Simulation summary

In₂SSe₂ [P-3m1] (+1% equibiaxial strain in (0001)) was studied in PET-OMat-S+D3(BJ) (machine-learned potential), where its cell volume per atom equals 24.7 Å3/atom.
Within DFT-PBE, ordered Sc₀.₆In₀.₂Al₀.₂N [R3m] (uniaxial strain ∥ [1-100]: +2%) is found to have a cell volume per atom of 11.4 Å3/atom.
zinc-blende GaP [F-43m] (-1% uniaxial strain along [110]) was studied in GFN1-xTB (tight binding), where its cell volume per atom equals 22.4 Å3/atom. In the lab, unstrained GaP (F-43m) shows a volume of 20.24 Å³/atom (diffraction).
Within SevenNet-l3i5 (machine-learned potential), Sn₂InTaO₆ [P4/mmm] is found to have a cell volume per atom of 14.1 Å3/atom.
Within PET-MAD-S 1.6 (machine-learned potential), ordered Ba₀.₅Sr₀.₅Ti₀.₅Hf₀.₅O₃ [I-4] is found to have a cell volume per atom of 13.2 Å3/atom.
Pb₃HgMgTe₅ [R3m] was studied in DFT-PBE, where its cell volume per atom equals 32.4 Å3/atom.
Within DFT-PBEsol, Re₃B [Cmcm] (uniaxial strain ∥ [100]: -1.5%) is found to have a cell volume per atom of 12.2 Å3/atom. In the lab, unstrained Re3B (Cmcm) shows a volume of 12.21 Å³/atom (diffraction).
Co₂NiSi₆ [I4/mmm] was studied in DFT-PBE, where its cell volume per atom equals 12.9 Å3/atom.
TaZn2 [Cmmm] (+1.6% uniaxial strain along [001]) was studied in PET-OMat-S (machine-learned potential), where its cell volume per atom equals 15.8 Å3/atom.
WVO₄ [Cmmm] (uniaxial strain ∥ [100]: +2.4%) was studied in MACE-MPA-0 (machine-learned potential) (remark: doubtful: it relaxed to a cell whose proportions differ from the given one's by over 8%), where its cell volume per atom equals 11.7 Å3/atom.
Within DFT-PBEsol, ordered NiSi₀.₂₅Ge₀.₇₅ [Pm] is found to have a cell volume per atom of 12.8 Å3/atom.
Within DFT-PBE, YSc₂N₃ [P-3m1] is found to have a cell volume per atom of 12.5 Å3/atom.
Within AM05, Y₂OTe₂ [P-6m2] (uniaxial strain ∥ [0001]: +2%) is found to have a cell volume per atom of 27.4 Å3/atom.
Sr₃NbZr₂O₉ [P4/mmm] was studied in DFT-PBE, where its cell volume per atom equals 14.2 Å3/atom.
CsAsI4 [Cmmm] was studied in DFT (LDA), where its cell volume per atom equals 46.1 Å3/atom.
Pr₂NiTiO₆ [Fm-3m] (under 12 GPa pressure) was studied in DFT-PBEsol, where its cell volume per atom equals 10.6 Å3/atom.